Calculated properties

| crystal | space group | system | functional | atomic volume [Å³/atom] | measured |
|---|---|---|---|---|---|
| As2 Be3 | P42/nmc, #137 | without spin polarization | r2SCAN+rVV10 | 15 | - |
| Ag1 K1 O1 | I4/mmm, #139 | - | r2SCAN+rVV10 | 21 | volume = 22.40 Å³/atom (diffraction) |
| Au2 Ba1 Pt3 | P6/mmm, #191 | - | r²SCAN | 20 | - |
| Ba3 Ir2 O9 Sc1 | P63/mmc, #194 | - | r²SCAN | 14 | - |
| pseudowollastonite-type SrSiO3 | - | - | r²SCAN | 15 | volume = 14.87 Å³/atom (293 K, diffraction) |
| Ba3 Hg1 In1 | Cmcm, #63 | - | r2SCAN+rVV10 | 42 | - |
| Ba1 Ge2 Ru2 | Fddd, #70 | - | r²SCAN | 22 | - |
| Ga2 K1 Na1 O4 | I-4, #82 | - | r²SCAN | 14 | - |
| Co4 Ga3 Pb1 | R-3m, #166 | - | r²SCAN | 13 | - |
| Ge2SbTe4 | C2/m | - | r2SCAN+rVV10 | 30 | - |
| O13 Te5 Y2 | P-1, #2 | - | r²SCAN | 16 | - |
| Al1 Mo1 Si1 | P3212, #153 | - | r²SCAN | 14 | - |
| Al1 Ge1 Th1 | I41md, #109 | - | r²SCAN | 22 | - |
| S1 Zn1 Zr3 | Cmcm, #63 | - | r²SCAN | 20 | - |
| Co1 Mn1 O6 Y2 | P21/c, #14 | - | r²SCAN | 11 | - |
| O4 Te1 Zn1 | P2/c, #13 | - | r²SCAN | 11 | - |
| Gd1 In1 Ni4 | F-43m, #216 | - | r²SCAN | 14 | - |
| Co1 Ni2 Ti1 | P4/mmm, #123 | - | r²SCAN | 11 | - |
| Al1 Ca1 Pt2 Si1 | P4/nmm, #129 | - | r²SCAN | 18 | - |
| K1 O2 | Immm, #71 | - | r²SCAN | 17 | K1 O2 (I4/mmm): volume = 18.16 Å³/atom (diffraction) |
| Au2 Mn1 | I4/mmm, #139 | - | r²SCAN | 17 | - |
| wolframite-type FeVO4 | P2/c | - | HSE | 10 | FeVO4 (Cmcm): volume = 11.86 Å³/atom (diffraction) |
| Ba3 Mo2 O9 | Cm, #8 | - | HSE | 15 | - |
| AgGe2Te3 | P-1 | - | r2SCAN+rVV10 | 30 | - |